First-principles data

IrNiGeSi (Pmc2_1, #26) was studied in PBEsol, where its elastic Debye temperature θ_D equals 375.3 K.
Within DD-RSH-CAM, CsRbLi2Se2 (P4mm, #99) (constrained to the CsRbLi2S2 lattice) is found to have a computed lowest direct bandgap of 4.209 eV.
Cu4Ta3NbO12 (C2) was studied in r2SCAN, where its mean atomic volume equals 14 Å³/atom.
Within r2SCAN, Li2LaBiS4 (P2/m, #10) is found to have a computed bandgap of 2.1 eV.
ZnTe (F-43m) was studied in r2SCAN, where its total (electronic + ionic) dielectric constant equals 11. When it is measured, the static permittivity is 9.7 (zincblende, 300 K).
Cs2KMoI6 (Fm-3m, #225) was studied in DD-r2SCANH, where its magnetic moment equals 0.3 μ_B/atom.
InAlPAs (R3m, #160) was studied in r2SCAN+D3(BJ)-ATM, where its computed bandgap equals 1.7 eV.
Cu2CdI4 (I-42m, #121) was studied in rMS-RPBEl, where its mean atomic volume equals 35 Å³/atom.
Within r2SCAN+rVV10, VS2 (R-3m, #166) (under biaxial strain of +0.8% in the (0001) plane) is found to have a DOS near E_F (about ±0.2 eV) of 0.325 states/eV per atom, an average Fermi velocity of 2.881 10⁵ m/s, an electron spin polarization in an energy window around E_F of 10.82 % and a maximum local spin moment of 0.994 μ_B.
Zr2VRh (P4/mmm, #123) was studied in PBEsol, where its DOS near E_F (about ±0.2 eV) equals 1.153 states/eV per atom, its average Fermi velocity equals 3.140 10⁵ m/s, its G_H equals 42.03 GPa, its Young's modulus (Voigt–Reuss–Hill average) equals 115.7 GPa, its elastic modulus C11 equals 188.7 GPa and its elastic modulus C12 equals 164.8 GPa.
Cs2Pd3Se4 (Fmmm, #69) was studied in PBEsol, where its G_H equals 8.97 GPa, its Young's modulus (Voigt–Reuss–Hill average) equals 23.35 GPa, its VRH Poisson's ratio equals 0.301, its longitudinal sound speed in the polycrystalline material equals 2.318 km s⁻¹ and its v_t (polycrystal) equals 1.236 km s⁻¹.
Within PBEsol, Ba2Zn2SnAs (P-6m2, #187) (remark: without LO-TO splitting) is found to have an ω_max(Γ) of 202 cm-1.
Within PBEsol+DMFT, RuIr3O8 (R-3, #148) is found to have a computed bandgap of 0.0 eV.
YHf2 (R-3m) was studied in HSE06, where its computed bandgap equals 0.0 eV.
Within PBEsol, R-Nb2O5 (C2/m) (+1% uniaxial strain along [010]) (remark: without LO-TO splitting) is found to have an ω_max(Γ) of 810 cm-1. In experiments on unstrained Nb2O5 (N, C2/m), the highest zone-centre phonon is 995 cm⁻¹ (298 K).
Ti3WCo2 (P4/mmm, #123) was studied in HSE06, where its mean atomic volume equals 14 Å³/atom.
CSi11 (P-4m2, #115) was studied in HSEsol, where its computed lowest direct bandgap equals 0.371 eV.
Within LAK, NiAs-type NbS (under biaxial strain of +1.5% in the (10-10) plane) is found to have a DOS near E_F (about ±0.2 eV) of 0.699 states/eV per atom, an average Fermi velocity of 5.195 10⁵ m/s, a strain-induced change in total energy of 5.789 meV atom⁻¹ and a mean in-plane stress (negative in compression) of 3.772 GPa.
In2Ga5AlAs8 (P3m1, #156) was studied in PET-MAD-S 1.6 (machine-learned potential), where its compression modulus equals 62 GPa.
Ba2HfS4 (I4/mmm, #139) was studied in PBEsol, where its lowest optical-branch frequency at the BZ center (negative for an imaginary mode) equals 36.67 cm-1.
Cu2SnSiP4 (I-4, #82) was studied in BEEF-vdW, where its mean atomic volume equals 20 Å³/atom.
3R-MoTe2 (at 3 GPa) was studied in B1WC, where its computed lowest direct bandgap equals 1.842 eV. As measured, MoTe2 (P63/mmc) at ambient pressure has a smallest direct gap of 1.03 eV (room-temperature photoluminescence).
Sn3PtO8 (Immm, #71) was studied in WC, where its mean atomic volume equals 12 Å³/atom.
Within r2SCAN, PbHfSe3 (P-1) is found to have a CBM effective mass of 0.35 mₑ.
Within r2SCAN, Cu2CdSnTe4 (I-42m, #121) (uniaxial [001] strain of +1.6%) (remark: without LO-TO splitting) is found to have an ω_max(Γ) of 186 cm-1. When unstrained Cu2CdSnTe4 (I-42m) is measured, the highest zone-centre phonon is 196 cm⁻¹ (powder, Raman).
Cd6TeS4Se (Cm, #8) was studied in PBEsol, where its E_f equals -0.6 eV/atom.
Within PBEsol, Ti6GaN (R-3) is found to have an elastic modulus C33 of 258.9 GPa, an elastic modulus C44 of 57.62 GPa, a VRH Poisson's ratio of 0.302, a longitudinal sound speed in the polycrystalline material of 6.529 km s⁻¹, a v_t (polycrystal) of 3.475 km s⁻¹ and an elastic Debye temperature θ_D of 471.0 K.
Within optB88-vdW, ordered Sc0.5Al0.5N (R-3m, #166) (uniaxial [11-20] strain of -0.8%) is found to have a mean atomic volume of 10 Å³/atom.
Ca2La4Sn2ON (I4/mmm, #139) was studied in optB86b-vdW, where its DOS near E_F (about ±0.2 eV) equals 0.692 states/eV per atom.
Within MACE-MPA-0 (machine-learned potential), Zn2HgSeTe2 (Cm, #8) (remark: without LO-TO splitting) is found to have an ω_max(Γ) of 190 cm-1.
Within PBEsol, Al5P2Sb2As (P1, #1) is found to have a compression modulus of 69 GPa.
Within optB88-vdW, Ga2AlP3 (P3m1, #156) is found to have a computed bandgap of 1.5 eV.